Sr₆CuNi₄O₁₅ in C2, element: O, face: (1 0 1); r2SCAN meta-GGA; energy to create one oxygen vacancy on a crystal facet: 1.30 eV
Cs₂LiWAsSe₃ in Cc; r2SCAN meta-GGA; net magnetization: 0.00 μB/atom
MgPtGe in P6̄2m; DFT (PBEsol); volume: 16.6 Å³/atom
Y3Zr2Sn2Sb in P4/nmm; r2SCAN meta-GGA; bulk modulus B: 72 GPa
HgBe4Te5 in I-4m2; r2SCAN meta-GGA; calculated band gap Eg: 1.47 eV
Al4Sb2Te2Se in Cc; r2SCAN+rVV10; net magnetization: 0.00 μB/atom
CsRbLa2Th2Ti2O12 in Pmma; r2SCAN meta-GGA; net magnetization: 0.00 μB/atom
ZnGa₂SnN₄ (010) surface in Cmc2₁; r2SCAN meta-GGA; E_surf: 1.74 J m⁻²
Cu₃Ta₂O₈ (010) surface in P1̄; DFT (PBEsol) (remark: may be polar); E_surf: 0.70 J m⁻²
Cu2MgSiO4 in Pmn21; HSE06 hybrid DFT; calculated band gap Eg: 2.30 eV
tantalum ditelluride in R3m; r2SCAN+D4; G: 23 GPa; tensile modulus: 56 GPa
V4SiC3 in P63/mmc, (10-11) surface; r2SCAN meta-GGA; E_surf: 1.99 J m⁻²
orthorhombic sodium tantalate (001) surface in Pnma; r2SCAN meta-GGA (remark: may be polar); E_surf: 1.79 J m⁻²
Au₂Zr₆N₅ (0001) surface in R3̄m, slab: large; r2SCAN meta-GGA; r2SCAN-calculated fluorine adsorption energy ΔE_F: -0.17 eV
indium oxychloride in R3m; r2SCAN+rVV10; formation energy from the elements: -1.57 eV per atom
CuAlF₆ in R3̄, gap: HSE06, wavelength: 589, thickness: 500; r2SCAN+rVV10 with independent particles and HSE06's gap; variation of the optical absorption onset with polarisation: 0.00 eV; abs. coeff. (589 nm): 0.00 per μm; photovoltaic efficiency limit for an absorber thickness of 500 nm: 0.1 %; high-frequency dielectric constant ε∞ in the independent-particle approximation: 2.76; Abbe number: 14.7
Sr2Zr2V2O11 in R32; r2SCAN meta-GGA; net magnetization: 0.00 μB/atom
Zr2Pt7Au in Amm2; DFT (PBEsol); net magnetization: 0.00 μB/atom
Nb₆O in Fddd; DFT (PBEsol); G: 68 GPa; tensile modulus: 185 GPa
CdSiP2 in Pna21; r2SCAN meta-GGA; volume: 21.2 Å³/atom
copper(II) hydrogen sulfate in P2₁/c; r2SCAN+U; formation energy from the elements: -1.29 eV per atom
V₅O₉ in C2/c; r2SCAN meta-GGA; volume: 10.5 Å³/atom; vs observed: V5O9 (P-1): volume 9.99 Å³/atom (diffraction)
ruthenium arsenide in Pm3̄m; r2SCAN meta-GGA; bulk modulus B: 212 GPa
FeAl₈Mo₇O₂₄ in Pm; r2SCANh; energy gap at the r²SCANh level: 0.91 eV